Calculated properties

Q: What does PET-OMAD-S (machine-learned potential) give for InAuAl$_{2}$P$_{4}$ (Pmm2)?
A: The compression modulus is 81 GPa.

Q: What does MACE-MPA-0 (machine-learned potential) give for RuCu (P4/mmm)?
A: The compression modulus is 204 GPa.

Experimentally, C (diamond, Fd-3m) has a bulk modulus of 443 GPa.
Task: estimate the PBEsol result for C (Ia$\bar{3}$).
Answer: compression modulus 409 GPa

Task: estimate the PBE result for HgZn2SeTe2 (I-4m2).
Answer: compression modulus 44 GPa

Q: What does PET-OMat-S (machine-learned potential) give for Sn$_{3}$Ge$_{4}$S$_{7}$ (C2/m)?
A: The compression modulus is 45 GPa.

Q: What does PET-OMat-S (machine-learned potential) give for LiTiV2O6 (Cm)?
A: The compression modulus is 79 GPa.

Task: estimate the EAM (force field) result for WCoNi$_{2}$ (F$\bar{4}$3m).
Answer: compression modulus 189 GPa

Experiment gives Mg2Ge (Fm-3m) a bulk modulus of 54.6 GPa (single crystal, from measured single-crystal elastic constants).
Q: What does PET-MAD-S 1.6+D3(BJ) (machine-learned potential) give for antifluorite Mg2Ge (Fm-3m)?
A: The compression modulus is 58 GPa.